Calculated properties

Nb (Im-3m) was studied in MACE-MPA-0 (machine-learned potential), where its average volume per atom equals 18 Å³ per atom. Experimentally, Nb (Im-3m) has a volume of 18.07 Å³/atom (diffraction).

Within PET-MAD-S 1.6 (machine-learned potential), hexagonal LiO (P63/mmc) (+1% uniaxial strain along [11-20]) is found to have an average volume per atom of 8 Å³ per atom. As measured, unstrained LiO (P63/mmc) has a volume of 8.47 Å³/atom (diffraction).

BiNbC₂ (bismuth niobium carbide) (P6₃mc) was studied in LDA, where its average volume per atom equals 18 Å³ per atom.

Within PBE, LaScAl₂O₆ (lanthanum scandium aluminum oxide) (Imm2) is found to have an average volume per atom of 11 Å³ per atom.

Na₆SbAsO₈ (P23) was studied in SCAN, where its average volume per atom equals 14 Å³ per atom.

Within PBE, KAu₃S₂ (potassium gold sulfide) (C2/m) ((001)-plane biaxial strain: -0.75%) is found to have an average volume per atom of 28 Å³ per atom.

Li₅TaO₅ (lithium tantalum oxide) (C2/m) (+0.75% axial strain in the [100] direction) was studied in vdW-DF-cx, where its average volume per atom equals 10 Å³ per atom.

Within CHGNet 0.3.0 (machine-learned potential), In3Al3Sb3PAs2 (Cm) (at 0.5 GPa) (remark: doubtful: it relaxed to a cell whose proportions differ from the given one's by over 8%) is found to have an average volume per atom of 28 Å³ per atom.

CuPt-ordered InAs₀.₅Sb₀.₅ (R3m) was studied in PBE, where its average volume per atom equals 34 Å³ per atom.

ordered W₀.₅Mo₀.₅SSe (P3m1) was studied in PBE+D3(BJ), where its average volume per atom equals 18 Å³ per atom.

Within PBE, hexagonal close-packed Mo is found to have an average volume per atom of 16 Å³ per atom. In the lab, Mo (Im-3m) shows a volume of 15.57 Å³/atom (diffraction).

LaRu₃As₂ (lanthanum ruthenium arsenide) (P6/mmm) ((0001)-plane biaxial strain: +1.6%) was studied in MACE-MPA-0 (machine-learned potential), where its average volume per atom equals 18 Å³ per atom.

Within PBE, ordered Mg₀.₅Zn₀.₅SnO₃ (R3) is found to have an average volume per atom of 12 Å³ per atom.

Within PBEsol, MgHg4S5 (I-4m2) is found to have an average volume per atom of 25 Å³ per atom.

Ta₅NbN₆ (tantalum niobium nitride) (Pmm2) was studied in r2SCAN, where its average volume per atom equals 11 Å³ per atom.

Cs3CoBr5 (I4/mcm) (+2% biaxial strain in the (001) plane) was studied in PBE, where its average volume per atom equals 42 Å³ per atom. As measured, unstrained Cs3CoBr5 (I4/mcm) has a volume of 37.39 Å³/atom (diffraction).

AsPTe₃ (C2/m) was studied in PET-OMAD-S+D3(BJ) (machine-learned potential), where its average volume per atom equals 24 Å³ per atom.

Ge2SSe (R-3m) was studied in MACE-MPA-0 (machine-learned potential), where its average volume per atom equals 21 Å³ per atom.

Within r2SCAN, Ti₃V₂Ge₃ (titanium vanadium germanide) (P6₃/mcm) is found to have an average volume per atom of 15 Å³ per atom.

Within r2SCAN, ZrTiVN₃ (zirconium titanium vanadium nitride) (P3m1) (-0.8% axial strain in the [11̄00] direction) is found to have an average volume per atom of 10 Å³ per atom.

Ag₂PbGeSe₄ (Ama2) was studied in MACE-MPA-0 (machine-learned potential), where its average volume per atom equals 26 Å³ per atom.

Co₇Cu intermetallic (C2/m) (-0.5% axial strain in the [001] direction) was studied in MEAM (force field), where its average volume per atom equals 11 Å³ per atom.

PtSi (Pm-3m) was studied in LDA, where its average volume per atom equals 14 Å³ per atom. In the lab, PtSi (Pnma) shows a volume of 14.95 Å³/atom (diffraction).

ErCrPb (P-62m) was studied in PBE, where its average volume per atom equals 23 Å³ per atom.